Computed values

| Formula | Space group | Case | Functional | Remark | Result | expt. |
|---|---|---|---|---|---|---|
| Cu$_{2}$ClI | P3m1, trigonal | - | GGA-PBEsol | - | calculated bandgap energy 0.46 eV | - |
| VNbN$_{2}$ | P-3m1, trigonal | - | DFT-LDA | without LO-TO splitting | highest optical phonon frequency at Γ 623 cm^-1 | - |
| AlBP2 | P-6m2 | at 3 GPa | PBE+D3(BJ) | - | ΔV/V$_{0}$ -9.094 % | - |
| shandite Co$_{3}$Sn$_{2}$S$_{2}$ | - | +4.5% biaxial strain parallel to (10-10), zero out-of-plane strain | GGA-PBE | - | magnetization M 0.14 μ_B/atom | unstrained Co3Sn2S2 (R-3m): saturation moment per atom 0.1243 μB (powder, magnetisation) |
| rock-salt CdS | Fm-3m | started as Pmmn | DFT-LDA | - | calculated bandgap energy 0.00 eV | CdS (hexagonal, P63mc): band gap 2.42 eV |
| MnSnS$_{2}$ | C2/m, monoclinic | - | GGA-PBEsol | doubtful: it includes the strain energy of another functional's geometry | heat of formation -0.39 eV/atom | - |
| In$_{2}$Te$_{5}$ | I4/m, tetragonal | - | GGA-PBEsol | - | lowest zone-centre optic mode frequency (negative when imaginary) 39.68 cm^-1 | - |
| TiSi$_{2}$O$_{6}$ | C2, monoclinic | +0.5% isotropic strain within the (100) plane | GGA-PBEsol | - | orientationally averaged effective hole mass (harmonic average) 2.681 mₑ; ΔE vs. the undeformed cell -0.062 meV per atom; average in-plane stress (σ$_{xx}$ + σ$_{yy}$)/2 (tensile > 0) 0.202 GPa | - |
| calcite-type NaNO$_{3}$ | - | +1.5% isotropic strain within the (11-20) plane | GGA-PBE | - | atomic volume 13.4 A^3/atom | unstrained NaNO3 (R-3c): volume 12.50 Å³/atom (diffraction) |
| WHfV$_{2}$O$_{8}$ | Cmmm, orthorhombic | magnetic ordering: ferromagnetic | vdW-DF | - | magnetization M 0.32 μ_B/atom | - |
| cassiterite (SnO$_{2}$) | - | [100]–[001] shear strain: +3.6% | PET-MAD-S 1.6 (machine-learned potential) | - | ΔE vs. the undeformed cell 4.773 meV per atom; τ 3.519 GPa | - |
| LiTaS3 | R3c | - | PET-OMAD-S+D3(BJ) (machine-learned potential) | - | atomic volume 17.8 A^3/atom | - |
| GeSi2O6 | C2 | -2.4% uniaxial strain along [001], other dimensions held | PW91 | - | calculated direct band gap 4.480 eV | - |
| ZrTaSiGe | Pmm2, orthorhombic | - | DFT-LDA | - | crystallographic density D$_{x}$ 9.265 g/cm3; mean nearest-neighbour (NN) spacing 2.626 Å; lattice constant a 3.733 Å; unit cell dimension b 7.412 Å; cell parameter along the c axis 4.831 Å; avg. NN distance at the Ta site (10 neighbors) 2.819 Å | - |
| KRbInLiCl$_{6}$ | F-43m, cubic | - | r2SCAN meta-GGA | - | heat of formation -1.89 eV/atom | - |
| Ta$_{2}$C | Pbcn, orthorhombic | - | GGA-PBEsol | - | atomic volume 13.6 A^3/atom | Ta2C (P-3m1): volume 13.77 Å³/atom (293 K, diffraction) |
| Co$_{2}$MoVSb$_{4}$ | P-6m2, hexagonal | - | PET-OMat-S (machine-learned potential) | - | bulk modulus K 124 GPa | - |
| TaAl | P4/mmm, tetragonal | +2% strain along [001], no Poisson relaxation | GGA-PBE | - | lowest zone-centre optic mode frequency (negative when imaginary) 195.5 cm^-1 | - |
| SnPbSi | P3m1, trigonal | - | PET-OMAD-S (machine-learned potential) | - | heat of formation 0.27 eV/atom | - |
| ZrTa$_{2}$C$_{3}$ | P-3m1, trigonal | - | AM05 | - | average DOS within approximately ±0.4 eV of the Fermi level 0.284 states/eV per atom | - |
| Gd$_{2}$Ga$_{3}$Ge$_{4}$ | Cmce, orthorhombic | - | PBE+U | - | heat of formation -0.37 eV/atom | - |
| WMoO$_{6}$ | P4mm, tetragonal | - | HSE06 hybrid DFT | - | calculated direct band gap 1.202 eV | - |
| YCo$_{9}$Al$_{2}$ | I4$_{1}$/amd, tetragonal | - | GGA-PBE | - | lattice constant a 9.743 Å; cell parameter along the c axis 6.421 Å | - |
| Zr$_{2}$GeO$_{3}$ | P-6m2, hexagonal | - | GGA-PBEsol | - | atomic volume 13.2 A^3/atom | - |